Simulation summary

Cd₂Hg₂S₂TeSe (Pm) (uniaxial strain ε = +1.6% along [001]) was studied in Stillinger-Weber (force field), where its energy relative to the unstrained cell equals 1.504 meV/atom and its uniaxial stress, positive in tension equals 1.091 GPa.
thortveitite-type Zn₂V₂O₇ (same cell size and shape as Zn₂As₂O₇) was studied in PBE, where its mean distance to the nearest neighbour equals 1.775 Å and its mean distance from the V site to its 4 nearest neighbours equals 1.728 Å.
lanthanum niobium oxide (LaNbO₄) (P-4m2) (same cell size and shape as LuNbO₄) was studied in PBE, where its calculated band gap equals 1.23 eV. Experimentally, unstrained LaNbO4 (monoclinic fergusonite, C2/c) has a band gap of 4.35 eV (powder, UV-vis diffuse reflectance).
Mg₃CTe (Pm-3m) (+0.8% (001) biaxial strain) was studied in PBEsol, where its lowest optical phonon at the zone centre (negative if imaginary) equals 113.0 cm⁻¹.
Within RPBE, AgAu₂Sn intermetallic (F-43m) (remark: doubtful: it includes the strain energy of another functional's geometry) is found to have a formation energy of -0.01 eV/atom.
Li₄PH (I4₁/a) was studied in PBE+D3, where its volume equals 13.6 Å³/atom.
Within LDA, MnNBr (P-6m2) (remark: not the ground state) is found to have a largest spin moment on one atom of 4.151 μB.
ordered Sn₀.₈₇₅Si₀.₁₂₅ (P3m1) (+1.5% (10-10) biaxial strain) was studied in PBE0, where its calculated smallest direct gap equals 0.304 eV.
Within PBEsol, wurtzite InN (P6₃mc) is found to have a volume of 15.5 Å³/atom. Measurements on it find a volume of 15.39 Å³/atom (diffraction).
Within PBE, Cu₂SnBi intermetallic (P-6m2) is found to have a resistivity times mean free path, ρλ (along c) of 12.02 10⁻¹⁶ Ω m².
Within LDA, ordered Zr₀.₅Ti₀.₅Si (Pmn2₁) (uniaxial strain ε = -3% along [010]) (remark: doubtful: the average over energy may be far from the value at the Fermi level itself, and can even change the other way) is found to have a density of states within about 0.2 eV of the Fermi level of 0.296 states/eV per atom.
ordered PdGe₀.₂₅Si₀.₇₅ (Pm) was studied in PBE, where its formation energy equals -0.51 eV/atom.
zirconium tantalum aluminum carbide (ZrTaAlC) (P-6m2) was studied in optB88-vdW (remark: doubtful: it includes the strain energy of another functional's geometry), where its energy relative to the P-3m1 order equals -35.13 meV/atom.
thiospinel FeCr₂S₄ (at 10 gigapascals) was studied in PBE (remark: doubtful: the average over energy may be far from the value at the Fermi level itself, and can even change the other way), where its density of states within about 0.4 eV of the Fermi level equals 0.501 states/eV per atom and its spin polarisation near the Fermi level equals 75.77 %.
Within rigid-ion Morse (force field), Zn₂SnGeO₆ (R3) is found to have a lowest optical phonon at the zone centre (negative if imaginary) of 133.7 cm⁻¹.
LuGa2AlO6 (R3) (R3 order with 23% unlike pairs) was studied in PBE, where its energy relative to the R3 order with 46% unlike pairs equals -5.890 meV/atom.
Within HSE06, a sheet of HfSnSe2S2 (-1.6% uniaxial strain in its plane, at right angles to a shortest lattice vector) is found to have a calculated smallest direct gap of 1.096 eV.
Within PBEsol+D3, ordered In₀.₅Ga₀.₅S (P-3m1) is found to have a formation energy of -0.65 eV/atom.
Within PET-OMat-S+D3(BJ) (machine-learned potential), InSbSTe₂ (R3m) is found to have a lowest optical phonon at the zone centre (negative if imaginary) of 47.82 cm⁻¹.
Sc3InN4 (Cmmm) (+2.4% biaxial strain in the (001) plane, other dimensions held) was studied in PBE, where its calculated smallest direct gap equals 0.728 eV.
Pb2CdSn3Te6 (P4/mmm) (+1% uniaxial strain along [110]) was studied in MACE-MPA-0 (machine-learned potential), where its volume equals 33.3 Å³/atom.
calcium lead titanium oxide (CaPbTi₂O₆) (P4mm) was studied in PBE, where its volume equals 13.4 Å³/atom.
Within r2SCAN, WGeO₄ (P2₁3) (remark: doubtful) is found to have an energy relative to the Pnna structure of 57.15 meV/atom.
B1 PbS was studied in r2SCAN+rVV10, where its calculated band gap equals 0.58 eV. Measurements on it find a band gap of 0.41 eV (direct).